Simulation summary

Nb2O10PTa (Pm) by PET-OMat-S (machine-learned potential) (remark: without LO-TO splitting) => highest phonon wavenumber at q = 0 (without LO–TO splitting) 1032 cm⁻¹
GaN4Sc2Y (Pmmm) by WC => orientationally averaged effective hole mass (harmonic average) 0.355 m_0
NTi by PET-OMat-S (machine-learned potential) => longitudinal acoustic velocity (polycrystalline average) 9.508 km s⁻¹, polycrystalline transverse sound velocity 5.357 km s⁻¹, θD^el 834.1 K [measured: longitudinal speed of sound 9.4 km/s (Brillouin scattering), transverse speed of sound 5.72 km/s (Brillouin scattering), Debye temperature 636 K (B1, calorimetric, computed per mole of metal atoms only, low-temperature specific heat)]
F3FeK (P4/mmm) by PBEsol => net magnetization 0.00 μB per atom
LiO6Ti2Y (Pmn2_1) by SevenNet-0 (machine-learned potential) => Hill shear modulus 57.07 GPa, modulus of elasticity (Hill average) 148.9 GPa, Poisson's ratio from the Hill-averaged bulk and shear moduli 0.304, longitudinal acoustic velocity (polycrystalline average) 6.876 km s⁻¹, polycrystalline transverse sound velocity 3.647 km s⁻¹, θD^el 543.5 K
AlHSe2 (Pnma) by MS2 => calculated min. direct gap 2.894 eV
AlGaIn3N8Y3 (Cm), uniaxially strained by +1.2% along [001] by PET-OMAD-S (machine-learned potential) => volume 12.4 Å³ per atom
S7SeVW3 (P3m1), -1% equibiaxial strain in (0001) by PBE+D3(BJ) => mean density of states in a window of roughly ±0.4 eV centred on EF 0.187 states/eV per atom, spin polarisation in the vicinity of the Fermi level -19.06 %, largest on-site spin moment 0.633 μ_B, strain energy Es 3.267 meV per atom, average in-plane stress (tensile positive) -2.885 GPa
AlGa3N3Sb (P3m1) by PBE => volume 15.5 Å³ per atom
KLaO6Sn2 (P4/mmm) by PBE0 => calculated band gap Eg 3.92 eV
GaInNSb (Cm) by PET-MAD-S 1.6 (machine-learned potential) (remark: doubtful: it includes the strain energy of another functional's geometry) => formation energy per atom -0.02 eV atom⁻¹
O3PbZr (Amm2) by r²SCAN => calculated density 7.832 g/cc, ⟨dNN⟩ 2.102 Å, unit cell dimension a 4.138 Å, cell length b 5.895 Å, c-axis length 6.022 Å [measured: a = 4.134, b = 5.89, c = 5.897 Å (diffraction, on the paper's own axes); O3PbZr (Pbam): density 8.3 g/cm³]